First-principles data

Within r2SCAN+rVV10, rhombohedral ordered Sn0.75Ge0.25S2 (No. 166) is found to have a shear modulus of 23 GPa and a Young's modulus of 56 GPa.
Within r2SCAN+rVV10, the (011) surface plane of orthorhombic La2BeB7 (No. 62) is found to have a work function of 3.14 eV.
Within r2SCAN meta-GGA, the (110) surface plane of chalcopyrite ZnSnAs2 is found to have an adsorption energy of whole H2O in r2SCAN of -0.79 eV.
Within HSEsol, half-Heusler MgNiSb is found to have a calculated band gap of 0.00 eV.
The (010) surface plane of orthorhombic ErRh3Be2 (No. 74) was studied in DFT (PBEsol), where its surface energy equals 2.09 J/m².
rhombohedral PbSnO3 (No. 148) was studied in HSE06 hybrid DFT, where its calculated band gap equals 4.31 eV. As measured, PbSnO3 (Fd-3m) has a band gap of 2.8 eV (powder, UV-vis diffuse reflectance).
Within DFT (PBEsol), orthorhombic La2Ni2Si (No. 63) is found to have a shear modulus of 17 GPa and a Young's modulus of 46 GPa.
Within r2SCAN meta-GGA, tetragonal Rh4PdCu4Zn7Ge2 (No. 123) is found to have a magnetic moment of 0.00 μB per atom.
Within HSE06 hybrid DFT, triclinic Hf26O49Se3 (No. 1) is found to have a calculated band gap of 3.45 eV.
Within r2SCAN meta-GGA, the (01-12) surface of AuInS2 (R-3m) is found to have a semilocal ionisation energy of 6.04 eV and a semilocal electron affinity of 4.77 eV.
The (001) surface plane of tetragonal Be4Si3C5 (No. 119) was studied in r2SCAN meta-GGA, where its surface energy equals 2.41 J/m².
Within r2SCAN meta-GGA, the (100) surface plane of orthorhombic Mn2FeRu5 (No. 38) (slab: large) is found to have an adsorption energy of N by r2SCAN of -1.30 eV, an adsorption energy of O by r2SCAN of -0.83 eV and an adsorption energy of N less that of O by r2SCAN of -0.47 eV.